Calculated properties

tetragonal Ni$_{6}$GeSi [P4/mmm], uniaxial strain ∥ [001]: +1% / DFT-PBE / energy difference ΔE with respect to the unstrained lattice: 0.618 meV atom⁻¹ / applied uniaxial stress (σ > 0 for tension): 1.870 GPa
cubic Ni$_{2}$AgSn [Fm$\bar{3}$m] / DFT-r2SCAN / single-crystal elastic constant C44: 77.01 GPa / polycrystalline Poisson's ratio ν (Hill average): 0.391
La2NiSi3 [P-6m2] / DFT-PBEsol / crystallographic density D$_{x}$: 5.738 g/cm³ / mean nearest-neighbour distance: 2.603 Å / lattice constant a: 4.053 Å / lattice parameter c: 8.557 Å / La-site bond length averaged over the 12 nearest neighbours: 3.171 Å
D03 Cu$_{3}$Al / DFT-PBE / DOS within ~0.2 eV of E$_{F}$: 0.274 states/eV per atom / ⟨v$_{F}$⟩: 11.72 10⁵ m/s / Hill shear modulus: 33.75 GPa / Young's modulus E in the Hill approximation: 93.23 GPa / single-crystal elastic constant C11: 134.2 GPa / single-crystal elastic constant C12: 129.2 GPa; vs measured: Cu3Al (bcc, Im-3m): Young's modulus = 81.4 GPa (polycrystal, 873 K)
cubic YPt$_{2}$ [Fd$\bar{3}$m] / DFT-PBE / volume: 19.0 Å3/atom; vs measured: volume = 18.22 Å³/atom (diffraction)
monoclinic PtPdSe$_{3}$S [P2$_{1}$], uniaxial strain ∥ [010]: +3% / rev-vdW-DF2 / lattice constant a: 5.807 Å / cell length b: 5.848 Å / lattice parameter c: 7.699 Å / crystallographic density D$_{x}$: 7.248 g/cm³ / mean nearest-neighbour distance: 2.384 Å / shortest Pd nearest-neighbour distance: 2.440 Å
cubic GeTe (germanium telluride) [F$\bar{4}$3m] / PET-OMAD-S (machine-learned potential) / volume: 36.1 Å3/atom; vs measured: GeTe (Fm-3m): volume = 26.81 Å³/atom (diffraction)
rhombohedral TiCu [R$\bar{3}$m] / EAM (force field) (remark: doubtful: it relaxed to a cell whose proportions differ from the given one's by over 8%) / Hill shear modulus: 29.02 GPa / Young's modulus E in the Hill approximation: 78.65 GPa / single-crystal elastic constant C11: 159.9 GPa / single-crystal elastic constant C12: 71.05 GPa / single-crystal elastic constant C13: 51.79 GPa / single-crystal elastic constant C33: 147.4 GPa; vs measured: TiCu (amorphous): Young's modulus = 98.6 GPa (metallic glass)
BAlAsBi [P3m1] / r2SCAN+rVV10 / volume: 21.9 Å3/atom
tetragonal CsGeBrCl$_{2}$ [P4/mmm] / DFT-PBEsol / single-crystal elastic constant C13: 10.36 GPa / single-crystal elastic constant C33: 62.46 GPa / single-crystal elastic constant C44: 9.91 GPa / polycrystalline Poisson's ratio ν (Hill average): 0.272 / longitudinal wave velocity of the polycrystalline aggregate: 3.569 km/s / polycrystalline shear wave velocity: 1.998 km/s
rhombohedral Ni$_{4}$GeSi$_{3}$ [R3], -2.4% (0001) biaxial strain / DFT-PBE / lattice constant a: 6.280 Å / lattice parameter c: 8.244 Å / crystallographic density D$_{x}$: 6.930 g/cm³ / mean nearest-neighbour distance: 2.360 Å / shortest Ge nearest-neighbour distance: 2.456 Å / distance from Ge to its farthest first-shell neighbor: 2.520 Å
monoclinic Cs$_{4}$ZnHgCl$_{8}$ [Pm] / r2SCAN+rVV10 / CBM effective mass: 0.87 m_e
Cu2PdSn [Fm-3m] / TPSS / DOS within ~0.2 eV of E$_{F}$: 0.332 states/eV per atom / ⟨v$_{F}$⟩: 9.763 10⁵ m/s
trigonal InScN$_{2}$ [P3m1], uniaxial strain ∥ [1$\bar{1}$00]: +2% / DFT (LDA) (remark: doubtful) / direction-averaged hole mass m$_{h}$ (harmonic mean): 0.705 m_e
Ga5P4As [Imm2], on the lattice of In5P4As / DFT-PBE / mean nearest-neighbour distance: 2.581 Å / Ga-site bond length averaged over the 4 nearest neighbours: 2.600 Å
MnSe [P63/mmc] / DFT-PBEsol (remark: not the ground state; doubtful) / E$_{form}$: -0.24 eV per atom; vs measured: MnSe (α, Fm-3m): formation enthalpy = -177.9 kJ/mol (298 K)